Computed values

Crystal  Space group  Case  Method  Remark  Result  lab value
Zr2N2Se  P6_3/mmc  -  HSE06 hybrid DFT  -  calculated E_gap 1.2 eV  -
HfO2: polar orthorhombic HfO2 with 1 La and 1 Zr added, and 2 Hf and 1 O removed, in charge state −2, structure 65fd58  -  -  Ours   (PBEsol)  -  energy relative to the initial configuration -0.33 eV  -
vacancy-ordered double perovskite Cs2PtBr6  -  -  HSE06 hybrid DFT  -  calculated smallest valence-to-conduction band separation at the same k-point 2.28 eV  optical gap 1.88 eV (powder)
H–Si(NH)–CH2–Si–OH dimers (ε = +0.5%)  -  -  DFT (PBE)  -  energy cost of strain and steric crowding 1.27 eV per dimer  -
Al2O3: the α-Al2O3(0001) surface with 1 O and 3 H added, structure ac8ad3  -  -  Ours   (PBEsol)  -  energy relative to the initial configuration -2.99 eV  -
iron germanide FeGe2  I4/mcm  -  DFT (PBE)  -  total magnetic moment per atom 0.0 μ_B/atom  -
Ra-Pd-Tl compound RaPdTl  C2/m  (11-2) surface  r2SCAN meta-GGA  -  vacuum work function 2.7 eV  -
gadolinium platinum antimonide Gd5Pt2Sb  I4/mcm  -  r2SCAN meta-GGA  -  volume 27 Å3/atom  -
SrSiN2  P2_1/c  -  r2SCAN meta-GGA  -  total magnetic moment per atom 0.0 μ_B/atom  -
potassium lithium zinc oxide KLiZnO2  C2/m  -  HSE06+D3  -  calculated smallest valence-to-conduction band separation at the same k-point 4.09 eV; ρ_calc 3.74 g/cm^3; energy above the convex hull of competing phases 65 meV/atom  -
chromium oxide CrO3  Ama2  -  r2SCAN+U  -  calculated E_gap 2.4 eV  optical gap 2.0 eV
calcium palladium germanide Ca5Pd2Ge  Fmmm  -  r2SCAN meta-GGA  -  total magnetic moment per atom 0.0 μ_B/atom  -
C16 Zr2Ni  -  -  r2SCAN meta-GGA  -  volume 18 Å3/atom  volume 18.47 Å³/atom (diffraction)
BaNbAsO5  Pnma  -  r2SCAN meta-GGA  -  E_f -2.6 eV per atom  -
Ba2GaSbO6  Fm-3m  -  HSE06 hybrid DFT  -  calculated E_gap 2.3 eV  -
Pr-Co-Sn compound PrCoSn3  I4mm  -  r2SCAN meta-GGA  -  volume 24 Å3/atom  -
CuI doped to 10^15 cm⁻³ with zinc, grown at 200 °C in 10^−3 bar of hydrogen with the anion chemical potential a fraction 1 of the way from the anion-poor to the anion-rich limit, and subsequently annealed at 200 °C  -  -  VASP (PBEsol with hybrid band edges)  hydrogen from H2 or its compound with the anion, whichever gives it the lower chemical potential  log10 p (cm^-3) 19.03; log₁₀(compensating charge density/cm⁻³) 16.09  -
Li2BaSrSb2  Pmn21  -  r2SCAN+rVV10  -  total magnetic moment per atom 0.0 μ_B/atom  -
GaSb–12% AlSb solid solution with 10^19.8 cm⁻³ Zn doping, grown at 700 °C (anion share 1)  -  -  VASP (PBEsol with hybrid band edges)  in holes, at the solubility limit  log10 of the doping limit in cm⁻³ 20.44  -
lead titanium oxide Pb3Ti7O20  Cmmm  -  r2SCAN+rVV10  -  E_f -2.6 eV per atom  -
system of composition SnHClBr(CH3)  -  -  VASP (PBE-TS)  -  lattice energy of the crystal (UL) 70.0 kJ mol⁻¹; molar vol. 86.4 cm³/mol  -
niobium rhodium phosphide NbRhP  Pnma  (210) surface  RPBE  -  H adsorption energy (RPBE) -0.51 eV; ΔE_CO* (RPBE) -1.32 eV; RPBE adsorption energy of H relative to that of CO 0.81 eV  -
CsCu3Au6  P-31m  -  DFT (PBE)  -  volume 23 Å3/atom  -
LiLaSn  Pnma  -  DFT (PBEsol)  -  ρ_calc 5.72 g/cm^3; N(EF) 0.29 per eV per atom  -